LiIO3 (space group R-3) by r²SCAN+rVV10 → ΔEf -0.96 eV/atom [observed: LiIO3 (P63): formation enthalpy = -120.31 kcal/mol (298 K)]
LaFeO3 (space group R-3, rhombohedral) by r²SCAN+U → maximum on-site magnetic moment 3.98 μB, saturation magnetization 0.00 T, magnetic energy difference ΔE = E_other − EFM (lowest-energy other order) -22.3 meV per magnetic atom [observed: LaFeO3 (Pnma): saturation magnetisation = 0.008294 T (weak ferromagnetism of canted antiferromagnet); LaFeO3 (orthorhombic perovskite, Pnma): ordered moment = 4.6 μB (for Fe)]
MgCl2·H2O (space group P21) by DFT (r2SCAN) → mean atomic volume 15.2 Å³/atom
Th3NiRh2 (space group Cmcm) by DFT (r2SCAN) → mean atomic volume 22.8 Å³/atom
HgMn(SCN)4 (space group I-4) by DFT (r2SCAN) → net magnetization 0.00 μB/atom
TlCu3S2 (space group P-3m1) by HSEsol → ΔEf -0.29 eV/atom [observed: TlCu3S2 (C2/m): formation enthalpy = -159.2 kJ/mol (298 K, EMF)]
NaFePO4 (space group Cmcm, orthorhombic) by DFT (PBE) → maximum on-site magnetic moment 3.26 μB, saturation magnetization 0.00 T, magnetic energy difference ΔE = E_other − EFM (lowest-energy other order) -11 meV per magnetic atom
KBa2InS4 (space group Ama2, orthorhombic) by r²SCAN+rVV10 → ρ_calc 4.27 g/cc, ΔE vs. competing phases 45 meV atom⁻¹, energy of cohesion 4.30 eV/atom
LiMnO2 (space group Cmc2_1, orthorhombic) by r²SCAN+U+rVV10 → magnetic energy difference ΔE = E_other − EFM (lowest-energy other order) -48 meV per magnetic atom
Sr2NbMoO6 (space group P4/mcc) by DFT (r2SCAN) → mean atomic volume 12.9 Å³/atom
Cs2HgSn (space group Cmcm, orthorhombic) by DFT (r2SCAN) → ρ_calc 5.20 g/cc, ΔE vs. competing phases -16 meV atom⁻¹, energy of cohesion 1.62 eV/atom
NaRe2O7 (space group I4/mmm) by DFT (r2SCAN) → ρ_calc 7.06 g/cc, ΔE vs. competing phases 154 meV atom⁻¹, energy of cohesion 5.35 eV/atom, DOS at the Fermi level 0.08 per eV per atom
MnSO4 (space group Cmcm, orthorhombic) by r²SCAN+U → net magnetization 0.00 μB/atom
BaMg(CO3)2 (space group R-3m, rhombohedral) by DFT (r2SCAN) → net magnetization 0.00 μB/atom
LiFeSnO4 (space group Cmc2_1, orthorhombic) by r²SCAN+U → mean atomic volume 11.0 Å³/atom
CuZr2S4 (space group Fd-3m, cubic) by DFT (r2SCAN) → mean atomic volume 20.1 Å³/atom
NaO3 (space group Imm2, orthorhombic) by hybrid DFT (HSE06) → calculated band gap 3.31 eV
Ni3Tl2S2 (space group P6_3mc, hexagonal) by DFT (r2SCAN) → ΔEf -0.25 eV/atom
Rb2K2PdH4 (space group I4/mmm, tetragonal) by r²SCAN+rVV10 → ρ_calc 2.92 g/cc, ΔE vs. competing phases 5 meV atom⁻¹, energy of cohesion 2.21 eV/atom
BiZnO2Br (space group P4mm, tetragonal) by hybrid DFT (HSE06) → calculated direct gap Eg^dir 3.94 eV
BaCuSi2O6 (space group Fmmm, orthorhombic) by DFT (r2SCAN) → maximum on-site magnetic moment 0.69 μB, saturation magnetization 0.00 T, magnetic energy difference ΔE = E_other − EFM (lowest-energy other order) -4 meV per magnetic atom
Li2FeF4 (space group P4_1, tetragonal) by r²SCAN+U → mean atomic volume 10.6 Å³/atom
Mn2Ge (space group P-62m, hexagonal) by DFT (r2SCAN) → ρ_calc 7.16 g/cc, ΔE vs. competing phases 4 meV atom⁻¹, energy of cohesion 3.62 eV/atom, DOS at the Fermi level 0.44 per eV per atom
GdHfOs4 (space group F-43m, cubic) by DFT (r2SCAN) → mean atomic volume 17.3 Å³/atom